Task: estimate the WC result for HfWO5 in Pmma.
Answer: Voigt–Reuss–Hill shear modulus 85.23 GPa, isotropic Young's modulus in the Voigt–Reuss–Hill (VRH) scheme 225.1 GPa, Poisson's ratio (Voigt–Reuss–Hill average) 0.320, speed of sound (longitudinal, polycrystalline) 6.201 km/s, aggregate shear-wave velocity VS 3.188 km/s and Debye temperature derived from elastic moduli 457.9 K

Task: estimate the PET-MAD-S 1.6 (machine-learned potential) result for Sc2CN in P4/mmm.
Answer: Voigt–Reuss–Hill shear modulus 120.7 GPa, isotropic Young's modulus in the Voigt–Reuss–Hill (VRH) scheme 292.6 GPa, elastic stiffness coefficient c11 302.1 GPa, elastic stiffness coefficient c12 127.0 GPa, elastic stiffness coefficient c13 85.89 GPa and elastic stiffness coefficient c33 322.4 GPa

Q: What does MACE-MPA-0 (machine-learned potential) give for Ta3Pt3Ge2Si in P-6?
A: The Voigt–Reuss–Hill shear modulus is 57.56 GPa, the isotropic Young's modulus in the Voigt–Reuss–Hill (VRH) scheme is 159.1 GPa, the elastic stiffness coefficient c11 is 275.4 GPa, the elastic stiffness coefficient c12 is 184.3 GPa, the elastic stiffness coefficient c13 is 207.2 GPa and the elastic stiffness coefficient c33 is 269.2 GPa.

Q: What does Tersoff (force field) give for 4H-Si in P6_3/mmc?
A: The Voigt–Reuss–Hill shear modulus is 51.87 GPa, the isotropic Young's modulus in the Voigt–Reuss–Hill (VRH) scheme is 132.2 GPa, the elastic stiffness coefficient c11 is 172.1 GPa, the elastic stiffness coefficient c12 is 69.52 GPa, the elastic stiffness coefficient c13 is 51.81 GPa and the elastic stiffness coefficient c33 is 189.8 GPa.
When Si (Fd-3m) is measured, the shear modulus is 68.1 GPa (isotropic-solid value) and the Young's modulus is 160 GPa (roughly).

Task: estimate the MACE-MPA-0 (machine-learned potential) result for B1 AlN.
Answer: Voigt–Reuss–Hill shear modulus 222.4 GPa, isotropic Young's modulus in the Voigt–Reuss–Hill (VRH) scheme 514.0 GPa, elastic stiffness coefficient c11 445.2 GPa, elastic stiffness coefficient c12 150.5 GPa, elastic stiffness coefficient c44 293.2 GPa and Poisson's ratio (Voigt–Reuss–Hill average) 0.156
In the lab, AlN (P63mc) shows a shear modulus of 137 GPa (ceramic, 298 K), a Young's modulus of 310 GPa (ceramic, 99.8% purity) and a Poisson's ratio of 0.25 (ceramic, 298 K).

Q: What does MACE-MPA-0 (machine-learned potential) give for Al8C3Si3 in Cm?
A: The Voigt–Reuss–Hill shear modulus is 27.77 GPa and the isotropic Young's modulus in the Voigt–Reuss–Hill (VRH) scheme is 76.31 GPa.

Q: What does PET-OMAD-S (machine-learned potential) give for ordered Si0.5Ge0.5 in P-3m1?
A: The Voigt–Reuss–Hill shear modulus is 46.51 GPa, the isotropic Young's modulus in the Voigt–Reuss–Hill (VRH) scheme is 115.9 GPa, the elastic stiffness coefficient c11 is 142.9 GPa, the elastic stiffness coefficient c12 is 49.41 GPa, the elastic stiffness coefficient c13 is 33.57 GPa and the elastic stiffness coefficient c33 is 165.6 GPa.

Q: What does GFN1-xTB (tight binding) give for In6GaAlN8 in P3m1?
A: The Voigt–Reuss–Hill shear modulus is 32.97 GPa, the isotropic Young's modulus in the Voigt–Reuss–Hill (VRH) scheme is 87.20 GPa, the elastic stiffness coefficient c11 is 130.0 GPa, the elastic stiffness coefficient c12 is 60.41 GPa, the elastic stiffness coefficient c13 is 52.56 GPa and the elastic stiffness coefficient c33 is 145.2 GPa.

Q: What does PET-MAD-S 1.6 (machine-learned potential) give for TaNbMo2 in P2/m?
A: The Voigt–Reuss–Hill shear modulus is 64.60 GPa, the isotropic Young's modulus in the Voigt–Reuss–Hill (VRH) scheme is 170.1 GPa, the Poisson's ratio (Voigt–Reuss–Hill average) is 0.316, the speed of sound (longitudinal, polycrystalline) is 4.567 km/s, the aggregate shear-wave velocity VS is 2.367 km/s and the Debye temperature derived from elastic moduli is 308.2 K.

Q: What does PET-MAD-S 1.6+D3(BJ) (machine-learned potential) give for ordered RbBr0.5I0.5 in P4/mmm?
A: The Voigt–Reuss–Hill shear modulus is 10.59 GPa, the isotropic Young's modulus in the Voigt–Reuss–Hill (VRH) scheme is 25.84 GPa, the elastic stiffness coefficient c11 is 36.93 GPa, the elastic stiffness coefficient c12 is 3.42 GPa, the elastic stiffness coefficient c13 is 5.25 GPa and the elastic stiffness coefficient c33 is 36.74 GPa.

Task: estimate the PET-OMAD-S (machine-learned potential) result for Lu3ZrN4 in Pm-3m.
Answer: Voigt–Reuss–Hill shear modulus 162.4 GPa, isotropic Young's modulus in the Voigt–Reuss–Hill (VRH) scheme 389.4 GPa, elastic stiffness coefficient c11 435.3 GPa, elastic stiffness coefficient c12 105.9 GPa, elastic stiffness coefficient c44 160.8 GPa and Poisson's ratio (Voigt–Reuss–Hill average) 0.199

Q: What does SevenNet-0 (machine-learned potential) give for In4GaAs2Bi3 in I-4m2?
A: The Voigt–Reuss–Hill shear modulus is 11.20 GPa, the isotropic Young's modulus in the Voigt–Reuss–Hill (VRH) scheme is 30.49 GPa, the elastic stiffness coefficient c11 is 44.18 GPa, the elastic stiffness coefficient c12 is 28.22 GPa, the elastic stiffness coefficient c13 is 33.70 GPa and the elastic stiffness coefficient c33 is 55.12 GPa.

Q: What does MACE-MPA-0 (machine-learned potential) give for ScGaO3 in R32?
A: The Voigt–Reuss–Hill shear modulus is 76.40 GPa, the isotropic Young's modulus in the Voigt–Reuss–Hill (VRH) scheme is 200.4 GPa, the elastic stiffness coefficient c11 is 304.9 GPa, the elastic stiffness coefficient c12 is 140.8 GPa, the elastic stiffness coefficient c13 is 112.1 GPa and the elastic stiffness coefficient c33 is 264.6 GPa.

Task: estimate the MACE-MPA-0 (machine-learned potential) result for L12 Pt3Ni in Pm-3m.
Answer: Voigt–Reuss–Hill shear modulus 75.51 GPa, isotropic Young's modulus in the Voigt–Reuss–Hill (VRH) scheme 205.0 GPa, elastic stiffness coefficient c11 311.6 GPa, elastic stiffness coefficient c12 204.6 GPa, elastic stiffness coefficient c44 95.11 GPa and Poisson's ratio (Voigt–Reuss–Hill average) 0.358

Task: estimate the PET-OMAD-S (machine-learned potential) result for In2AlP3 in P3m1 (on the lattice of In2AlAs3).
Answer: Voigt–Reuss–Hill shear modulus 31.84 GPa, isotropic Young's modulus in the Voigt–Reuss–Hill (VRH) scheme 76.03 GPa, elastic stiffness coefficient c11 88.33 GPa, elastic stiffness coefficient c12 20.51 GPa, elastic stiffness coefficient c13 14.69 GPa and elastic stiffness coefficient c33 96.00 GPa

Q: What does MACE-MPA-0 (machine-learned potential) give for LaLuO3 in C2/m?
A: The Voigt–Reuss–Hill shear modulus is 34.25 GPa and the isotropic Young's modulus in the Voigt–Reuss–Hill (VRH) scheme is 93.74 GPa.